Simulation summary

Ga4InAsPSb3 (P1) by MACE-MPA-0 (machine-learned potential) (remark: without LO-TO splitting) → highest zone-center phonon frequency 323 cm-1
Ba2Cs2PAs (P4mm) by MACE-MPA-0 (machine-learned potential) → shear modulus (Hill average) 6.72 GPa, Young's modulus (Hill average) 17.13 GPa, elastic constant C11 23.77 GPa, elastic constant C12 2.12 GPa, elastic constant C13 8.31 GPa, elastic constant C33 32.78 GPa
CS14 (R-3m), at 1 GPa by HSE06+D3 → computed smallest direct gap 3.605 eV, hole mass (harmonic mean over directions) 2.350 m_e
TaCaNO2 (I4/mcm) by r2SCAN → mean electron effective mass 0.36 m_e
C4Cl4S3 (P-1), +1.5% biaxial strain in the (001) plane, other dimensions held by PBE0 → computed smallest direct gap 4.056 eV
TiSrO3 (Imma) by MVS → median energy of the optical transitions 6.341 eV
Al2Ca2S5 (P-3m1) by MN12-SX → mean electron effective mass 0.32 m_e
Pd7Zr2 (C2/m), on the lattice of Zr2Ni7 by r2SCAN → density of states within about 0.2 eV of the Fermi level 0.516 states/eV per atom
ZnPt3Sb2 (Cmcm) by r2SCAN → volume 19 Å³/atom
Ta3Pt (Cmmm), at 8 GPa by PBEsol → density of states within about 0.2 eV of the Fermi level 0.916 states/eV per atom, mean Fermi velocity 4.134 10⁵ m/s
NaKRbP (P63mc) by r2SCAN → mean electron effective mass 0.17 m_e
La3Ni2N6 (I4/mmm), on the lattice of La3Ni2O6 by r2SCAN → density of states within about 0.4 eV of the Fermi level 0.946 states/eV per atom
InWO4 (P-3m1), -3% biaxial strain in the (10-10) plane, other dimensions held by r2SCAN → computed band gap 3.4 eV
ordered Sc0.25Al0.75N (R3m) by mBJ → computed band gap 4.2 eV
VNbZnO6 (Cm) by HSE06 → volume 12 Å³/atom
CoRuSc4 (P4/mmm) by MACE-MPA-0 (machine-learned potential) → formation energy -0.4 eV/atom
Cu2Hf2GeSiAs2 (P-4m2) by r2SCAN+SOC → density of states within about 0.2 eV of the Fermi level 0.154 states/eV per atom
ZnCa3 (Cmcm) by PBEsol → density of states within about 0.2 eV of the Fermi level 1.100 states/eV per atom
Zn4CuCaBaGe3 (P-4m2), +1.5% biaxial strain in the (001) plane by HSE06 → volume 20 Å³/atom
Sr3V2O8 (R-3m), -0.75% uniaxial strain along [1-100] by HSE06 → computed smallest direct gap 5.429 eV; vs experiment: unstrained Sr3V2O8 (R-3m): band gap = 3.45 eV (powder, 295 K, UV-visible diffuse reflectance)
PtTaS4 (P2/m), at 1 GPa by optB88-vdW → volume 20 Å³/atom
Al7InAs7P (Cm) by PET-OMat-S (machine-learned potential) → lowest optical phonon at the zone centre (negative if imaginary) 50.18 cm⁻¹
Li2Pb2STeF2 (P4mm) by LDA → hole mass (harmonic mean over directions) 0.441 m_e
IrTi3 (Immm) by SevenNet-0 (machine-learned potential) (remark: without LO-TO splitting) → highest zone-center phonon frequency 232 cm-1